Benchmark for C5H5CuN4 (Pca21)

### Volume
| source | value | notes |
|---|---|---|
| r2SCAN+rVV10 | 10.12 Å³/atom | calculated |
| experiment | 10.84 Å³/atom | 298 K, diffraction |